Calculated properties

DFT-LDA run on MoReS2Se2 in P3m1 finished: heat of formation = -0.61 eV per atom
WC run on Pd3Co5 in C2/m, -4.5% uniaxial strain along [010] finished: electronic density of states near the Fermi level (within about 0.2 eV) = 1.019 states/eV per atom, spin polarization P close to the Fermi level = -71.94 %, largest local magnetic moment (spin contribution) = 1.882 μ_B
DFT (PBE) run on wurtzite boron arsenide finished: heat of formation = 0.01 eV per atom
r2SCAN meta-GGA run on VTa4C5 in C2/m, at 9 GPa finished: lattice parameter a = 10.29 Å, lattice constant b = 3.097 Å, c-axis length = 7.587 Å, crystal density = 13.17 g/cc, mean nearest-neighbor separation = 2.150 Å, min. V–1NN distance = 2.163 Å
r2SCAN meta-GGA run on cubic barium titanate, -3% biaxial strain in the (001) plane finished: electron effective mass = 0.60 m₀; vs experiment: unstrained BaTiO3 (P4mm): electron mass 6.5 m_e
DFT (PBEsol) run on ordered Sn0.5Si0.5O2 in Pc, -1% biaxial strain in the (001) plane finished: average volume per atom = 14.9 Å3/atom
DFT (PBE) run on B2 RhY in Pm-3m, at 4 GPa (remark: without LO-TO splitting) finished: highest optical phonon frequency at Γ = 148 cm-1
GLLB-SC run on wurtzite zinc sulfide in P6_3mc, -0.8% biaxial strain in the (0001) plane finished: theoretical bandgap = 3.83 eV; vs experiment: unstrained ZnS (2H, P63mc): band gap 3.91 eV (2 K, gap at Gamma)
PET-OMAD-S (machine-learned potential) run on In4AlPAs4 in Cm finished: heat of formation = -0.24 eV per atom
DFT (PBEsol) run on ZrPbSr2O6 in Fm-3m (remark: doubtful) finished: reciprocal of the direction-averaged inverse hole effective mass = 1.244 m₀
MACE-MPA-0 (machine-learned potential) run on defect chalcopyrite Al2HgSe4 finished: average volume per atom = 27.0 Å3/atom; vs experiment: volume 24.99 Å³/atom (diffraction)
DFT (PBE) run on In2BSb3 in Imm2 finished: average volume per atom = 29.7 Å3/atom
DFT (PBE) run on bismuth nickelate (BiNiO3) in R3c finished: lattice parameter a = 5.510 Å, c-axis length = 13.42 Å, crystal density = 8.914 g/cc, mean nearest-neighbor separation = 2.049 Å, min. Ni–1NN distance = 1.971 Å, longest Ni bond length in the first coordination shell = 2.004 Å
PET-OMat-S (machine-learned potential) run on ordered Ti0.5Hf0.5C in P6_3mc finished: polycrystalline shear modulus in the Voigt-Reuss-Hill approximation = 42.47 GPa, E_VRH = 116.7 GPa, elastic stiffness coefficient c11 = 224.5 GPa, elastic stiffness coefficient c12 = 197.2 GPa, elastic stiffness coefficient c13 = 100.5 GPa, elastic stiffness coefficient c33 = 190.9 GPa
DFT (PBE) run on ScCo4Si in P-6m2 finished: heat of formation = -0.34 eV per atom
DFT (PBEsol) run on manganese monosilicide (MnSi) in P6_3/mmc finished: net spin moment = 1.19 μB/atom; vs experiment: MnSi (cubic B20, P213): saturation moment per atom 0.2 μB (single crystal, SQUID magnetometry)
DFT (PBEsol) run on K2TiO3 in Immm finished: heat of formation = -2.15 eV per atom; vs experiment: K2TiO3 (Cmcm): formation enthalpy -2.781 eV/atom
PET-MAD-S 1.6 (machine-learned potential) run on Zn3HgS2Te2 in P3m1 finished: polycrystalline shear modulus in the Voigt-Reuss-Hill approximation = 23.19 GPa, E_VRH = 60.87 GPa, elastic stiffness coefficient c11 = 84.81 GPa, elastic stiffness coefficient c12 = 40.14 GPa, elastic stiffness coefficient c13 = 32.67 GPa, elastic stiffness coefficient c33 = 107.8 GPa
PET-OMat-S (machine-learned potential) run on yttrium orthoaluminate (YAlO3) in Imma, at 2 GPa finished: average volume per atom = 10.3 Å3/atom; vs experiment: YAlO3 (P63/mmc) at ambient pressure: volume 12.34 Å³/atom (diffraction)
DFT (PBE) run on HAlO2 in Pa-3, started as Pa-3 finished: average volume per atom = 7.0 Å3/atom; vs experiment: HAlO2 (Pnma): volume 7.38 Å³/atom (diffraction)
GFN1-xTB (tight binding) run on ordered W0.5Mo0.5S2 in P-6m2 (remark: doubtful: it relaxed to a cell whose proportions differ from the given one's by over 8%) finished: electron effective mass = 0.85 m₀
DFT (PBEsol) run on TiHfPb2O6 in Pmm2, +1% uniaxial strain along [010] (remark: doubtful) finished: electron effective mass = 1.04 m₀
PET-OMat-S+D3(BJ) (machine-learned potential) run on Zr3Si3N8 in R3 finished: incompressibility = 152 GPa
BLYP run on In3P2Sb in Imm2 finished: θ_D from the mean sound velocity = 241.3 K